Computed values

L10 FePt (P4/mmm), Au substituting for Pt, under +1.6% of biaxial strain in the (001) plane, 12.5% Au | PBE | lattice parameter a: 2.767 Å | cell length c: 3.733 Å | average distance from the dopant site to its 12 nearest neighbors: 2.748 Å | relative change in mean atomic volume: 0.667 %
manganese antimonide, slab cut parallel to the (10-10) plane, about 10 Å thick, with phosphorus in place of the outermost antimony | LDA | near-Fermi-level density of states (DOS, window half-width ≈ 0.2 eV): 0.841 states/eV per atom | spin polarisation of the electronic states near the Fermi level: -13.92 % | highest spin magnetic moment among all atomic sites: 3.150 μ_B
trigonal HgS3Se3Zn5 (P3m1) | PBEsol | G_VRH: 27.18 GPa | E_VRH: 72.00 GPa | C11: 109.3 GPa | C12: 48.31 GPa
alpha-TeO2 (P41212), neutral Te vacancy, 24-atom cell | PBE0@PBE | calculated maximum gap around the Fermi energy: 3.318 eV | calculated energy gap between occupied and unoccupied states: 3.318 eV; vs measured: undoped TeO2 (α, P41212): optical gap 3.75 eV
Cd2Hg3Zn3S8 (P3m1), Au substituting for Zn (site 2 of 3), 11.1% Au | PBE | lattice parameter a: 4.075 Å | cell length c: 26.95 Å | average distance from the dopant site to its 4 nearest neighbors: 2.528 Å | relative change in mean atomic volume: 0.404 %
cubic sodium telluride (Fm-3m), neutral interstitial Li, 24-atom host supercell, Te-rich regime | PBE (remark: doubtful: it includes the strain energy of another functional's geometry) | E_form: 0.93 eV
orthorhombic AlInN6Sc4 (Cmmm) | PET-OMat-S+D3(BJ) (machine-learned potential) | G_VRH: 143.2 GPa | E_VRH: 347.0 GPa | maximum zone-centre phonon frequency ω_max of the modelled cell: 624.3 1/cm
AlOF (Pmmn) | PBE+D3(BJ) | lattice parameter a: 2.865 Å | unit-cell parameter b: 3.674 Å | cell length c: 5.721 Å | mass density: 3.418 g/cm³ | ⟨dNN⟩: 1.857 Å | average interlayer distance d: 5.721 Å
hexagonal Hf3N6Ta2W (P-6) | PBE | mass density: 13.54 g/cm³ | ⟨dNN⟩: 2.138 Å | lattice parameter a: 5.278 Å | cell length c: 5.922 Å | W–neighbour distance averaged over the 6 closest atoms: 2.146 Å | Ta–neighbour distance averaged over the 6 closest atoms: 2.189 Å
Ti2CN (R-3m), W substituting for Ti (next to 6 N), 25% W | PBEsol | near-Fermi-level density of states (DOS, window half-width ≈ 0.4 eV): 0.329 states/eV per atom
rhombohedral CHf2N3Ti2 (R-3m) | rSCAN | near-Fermi-level density of states (DOS, window half-width ≈ 0.4 eV): 0.282 states/eV per atom
monoclinic Ga3InN4(010) (Cm), film thickness 8.3 Å | HSE06@PBE | electron affinity χ: 4.29 eV
orthorhombic Li2O2Pd(010) (Immm), film thickness 7.6 Å | HSE06@PBE | valence band maximum below the vacuum level: 5.33 eV
hexagonal titanium monocarbide (P63/mmc) | vdW-DF-cx | calculated electronic band gap: 0.00 eV
rhombohedral Ge5Si3Sn2 (R3m) | SevenNet-l3i5 (machine-learned potential) | G_VRH: 27.26 GPa | E_VRH: 71.74 GPa | C11: 104.3 GPa | C12: 48.65 GPa | C13: 43.40 GPa | C33: 105.2 GPa
monoclinic sodium manganese dioxide (P2/c) | vdW-DF2 | highest spin magnetic moment among all atomic sites: 3.430 μ_B; vs measured: NaMnO2 (C2/m): ordered moment 2.92 μB (for Mn, neutron powder diffraction)
orthorhombic BRe2SiY (Cmcm) | PBE | ΔEf: -0.44 eV per atom
anti-NiAs-type niobium mononitride(10-10), film thickness 10.2 Å | PBEsol | specific surface energy: 2.61 J m⁻²
B20 cobalt monosilicide(001) (P213), film thickness 11.1 Å | optB86b-vdW | WF: 4.71 eV; vs measured: CoSi (P213): work function 4.87 eV (polycrystal)
tetragonal B2C2Y (P4/mbm) | PBEsol | C33: 227.6 GPa | C44: 94.69 GPa | Hill-averaged Poisson ratio: 0.212 | longitudinal wave velocity of the polycrystalline aggregate: 8.998 km/s | transverse acoustic velocity vT in polycrystalline form: 5.441 km/s | elastic-constant Debye temperature TD: 832.2 K; vs measured: Debye temperature 680 K (polycrystal, calorimetric, T^3 term of the heat capacity)
Hf2TiS3Se3 (P3m1) | PBE+D3(BJ) | lattice parameter a: 3.600 Å | cell length c: 17.48 Å
rhombohedral Hg2S4SeZn3(11-20) (R3m), film thickness 7.9 Å | PBEsol | valence band maximum below the vacuum level: 5.94 eV
monoclinic Al2AsGa2P3 (Cm) | LDA (remark: doubtful: it includes the strain energy of another functional's geometry) | ΔEf: -0.47 eV per atom
cubic BaSr (Pm-3m) | PBEsol | volume per atom: 55.0 A^3/atom